The (11-20) surface of PbSnPo2 in R-3m (4.6 Å film) was studied in MS0, where its electron affinity χ equals 3.82 eV.

Within r²SCAN+SOC, the point defect Si_{B} (next to 3 As and 1 P) in AsB3In3P5 in P3m1 (1/9 substitution) is found to have a density of states N(E) averaged over approximately EF ± 0.4 eV of 0.093 states/eV per atom.

Hf5In3 in P6_3/mcm was studied in PBEsol, where its density of states N(E) averaged over approximately EF ± 0.4 eV equals 0.859 states/eV per atom.

Within HSE06, the point defect V_{O}^0 (4-fold site) in Al3O7P in R3m (33 atoms per supercell) is found to have a maximum host-atom displacement Δr_max of 0.198 Å.

Within r²SCAN, Cu2HfNi in Pmn2_1 is found to have a crystallographic density Dx of 11.26 g cm⁻³, an average distance from each atom to its closest neighbor of 2.532 Å, a Ni–neighbour distance averaged over the 12 closest atoms of 2.661 Å and a Cu–neighbour distance averaged over the 12 closest atoms of 2.667 Å.

Within PBEsol+DMFT, Fe2PdPt5 in I4/mmm (remark: not the ground state) is found to have a maximum long-time d-shell magnetic moment in the paramagnetic phase of 2.877 Bohr magnetons and an instantaneous d-shell moment (maximum over sites) of 3.022 Bohr magnetons.

Within HSE06, the point defect Ir_{Ga}^0 (site 1 of 2) in Ga2Ir4MgSc in P4/mmm (32 atoms per supercell) is found to have a density of states N(E) averaged over approximately EF ± 0.4 eV of 0.206 states/eV per atom.

Within HSE06, the (11-20) facet of Cs2O6PdTe in P-3m1 (12.8 Å thin film) is found to have an ionization potential (IP) of 6.97 eV.

AuNiSn3 in P2_1/c was studied in N12 (remark: doubtful: it includes the strain energy of another functional's geometry), where its heat of formation equals -0.24 eV/atom.

Ag2Cr2S6Sb in C2/m was studied in HSE06, where its largest single-site spin moment (m_max) equals 2.884 Bohr magnetons.

Within SOGGA, the point defect C_{i}^0 in Al7Co3Ni4 in Pm (relative to the pure elements, supercell of 28 atoms) (remark: doubtful: it includes the strain energy of another functional's geometry) is found to have a defect formation energy of 2.86 eV.

chromium selenide bromide in P3m1 was studied in r²SCAN, where its theoretical largest energy gap near the Fermi level equals 1.325 eV and its theoretical E_LUMO − E_HOMO equals 1.325 eV.

Ag substituting for In (site 1 of 2) in Pd3InAs in P1 (1 in 6) was studied in SOGGA (remark: doubtful: it includes the strain energy of another functional's geometry), where its energy of substitution equals 1.25 eV.

Experiment gives Mo2S3Se (alloy, P63/mmc) an optical gap of 1.79 eV (1 layer, photoluminescence). Within HSE06+D3, Mo2S3Se in Pmc2_1 is found to have a theoretical E_gap of 1.50 eV.

MoSe3TeV in Imm2 was studied in rev-vdW-DF2, where its average volume per atom equals 21.5 Å³ per atom.

Within PBEsol, CCoZr in P-62m is found to have an average volume per atom of 11.1 Å³ per atom.